crystal; space group; system; method; remark; result; experiment
YAl₇N₈; Cm; -; r2SCAN; -; formation energy -1.5 eV/atom; -
Zr3N4; Fd-3m; -; HSE06; -; computed band gap 1.6 eV; Zr3N4 (cubic (c-Zr3N4), I-43d): band gap = 1.6 eV
ordered Hf₀.₅Ti₂.₅Te; P4̄m2; -; r²SCAN+rVV10; the magnetic order is undecided; "largest atomic moment 0.39 μB; magnetisation 0.00 T; size of the spin polarisation at Fermi level 0.00 %; lead of parallel spins over the best other order -2 meV per magnetic atom"; -
α-BiB3O6; C2; -; HSE06; -; computed band gap 5.4 eV; band gap = 4.55 eV (single crystal)
Al₅C₃N; P6₃/mmc; -; r²SCAN+rVV10; -; computed band gap 1.8 eV; Al5C3N (alloy, P63/mmc): band gap = 2.2 eV
Ca₄Ti₅N₉; C2/m; -; r2SCAN; -; net magnetic moment 0.0 μB/atom; -
CuNbMo₂Se₆; Cmc2₁; gap: HSE06, wavelength: 248, thickness: 500; r²SCAN with independent particles and HSE06's gap; -; "spread of the onset of absorption between polarisations 0.61 eV; absorption coefficient at 248 nm 96.41 per μm; limiting solar efficiency of a film 500 nm thick 24.2 %; electronic permittivity by independent particles 13.00"; -
aluminum tetraoxycarbide (Al₄CO₄); Cmc2₁; -; Boltzmann equation in r²SCAN; -; "share of the lattice thermal conductivity that is tunnelling between modes at 300 K by the Boltzmann equation in r2SCAN 0.55 %; ratio of the best direction's lattice thermal conductivity to the worst's at 300 K by the Boltzmann equation in r2SCAN 1.61; lattice thermal conductivity in its worst direction at 300 K by the Boltzmann equation in r2SCAN 37.10 W/(m K); mean width of the phonons, as a share of their frequency, at 300 K by the Boltzmann equation in r2SCAN 0.39 %; mean lattice thermal conductivity in r2SCAN at 300 K 47.7 W/(m K)"; -
PbNd2S4; I-42d; wavelength: 193; HSE06 with independent particles; -; "absorption coefficient at 193 nm on HSE06's bands 157.01 per μm; electronic permittivity by independent particles on HSE06's bands 8.00; Abbe number on HSE06's bands 9.7"; -
NaReN₂; P6₃/mmc; -; r2SCAN; -; net magnetic moment 0.0 μB/atom; -
CaGa2Al2Ti5N10; P3m1; -; r2SCAN; -; bulk modulus 230 GPa; -
Sn23O44; P2/m; (20-1) surface; r2SCAN; -; surface energy 1.1 J/m2; -
Na₂CuSb; Cmcm; temperature: 600, bands: hse06, carriers: holes, doping: 19; perturbation theory (r²SCAN); -; electronic permittivity, as AMSET was given it 10.0; -
CdSb2Te4; R-3m; temperature: 600, bands: hse06, carriers: holes, doping: 19; perturbation theory (r²SCAN); -; electronic permittivity, as AMSET was given it 26.6; -
Bi₂S₅; Ama2; -; r²SCAN+rVV10; -; "density 5.08 g/cm³; energy above competing phases 128 meV/atom; cohesive energy 3.12 eV/atom"; -
K₃TaNb₂(BO₃)₆; P1̄; -; r2SCAN; -; volume 13 Å³/atom; -
TaBeB; C2/m; -; r2SCAN; -; "density 11.25 g/cm³; energy above competing phases 33 meV/atom; cohesive energy 6.68 eV/atom; states at Fermi level 0.07 per eV per atom"; -
Ba3Al2ThO8; P21; -; r2SCAN; -; net magnetic moment 0.0 μB/atom; -
PbHfS₃; Pnma; -; r²SCAN+rVV10; -; "shear modulus 40 GPa; Young's modulus 104 GPa"; -
TmMgGa; P6̄2m; -; r2SCAN; -; "product of λ and the phonons' mean square energy in r2SCAN 25 meV²; logarithmic mean energy of the phonons that couple in r2SCAN 13.2 meV"; -
Nb₂MoTc₂; P4mm; -; phonons alone in r²SCAN, at 300 K; -; mean free path of electrons at 300 K in r2SCAN 25.0 nm; -
Sc₂AsSe; P6₃/mmc; -; r2SCAN; -; volume 21 Å³/atom; -
Sc₂PtB₃C₃Bi; R3; -; r2SCAN; with spin-orbit coupling; energy above competing phases 131 meV/atom; -
RaTl; Cmcm; -; r2SCAN; -; computed band gap 0.0 eV; -
Ba2SrAu2Al2O5; I4/mmm; -; G0W0 with spin-orbit coupling; -; computed band gap 1.7 eV; -
Re₂OsC; P6₃/mmc; -; PBEsol; -; net magnetic moment 0.0 μB/atom; -
MoF3; P6322; -; r²SCAN+U; -; bulk modulus 65 GPa; -
Mn3FeNi6; Cm; transition: Curie; r²SCAN linear response; -; "mean-field Curie temperature by linear response 1120 K; Curie-Weiss temperature by linear response 1081 K; magnon bandwidth by linear response 198 meV; spin-wave stiffness by linear response 349 meV Å²"; -
TiTaRu₂; Fm3̄m; spin-orbit: if heavy; Eliashberg theory (on r²SCAN's linear response, with PBEsol's spin-orbit correction); -; "superconducting temperature by isotropic Eliashberg theory in r2SCAN, with any correction for spin-orbit coupling 6.2 K; superconducting temperature by anisotropic Eliashberg theory in r2SCAN, with any correction for spin-orbit coupling 7.0 K; electron-phonon coupling λ in r2SCAN, with any correction for spin-orbit coupling 0.75; logarithmic mean energy of the phonons that couple in r2SCAN, with any correction for spin-orbit coupling 17.1 meV; Sommerfeld coefficient γ in r2SCAN, with any correction for spin-orbit coupling 11.09 mJ/(mol K²); London penetration depth without defects in r2SCAN, with any correction for spin-orbit coupling 56 nm"; -
Sc₂GeS₅; P1̄; -; r2SCAN; -; net magnetic moment 0.0 μB/atom; -
Cd₃Se₂S; Cc; (133̄) facet; r²SCAN+rVV10; -; surface energy 0.5 J/m2; -
LaScTe2; R-3m; -; r²SCAN, for the best-conducting or the mean polarisation; above a zero of ε1 at 1.96 eV that is too damped to count; energy of the lowest plasmon for the best-conducting or the mean polarisation 14.86 eV; -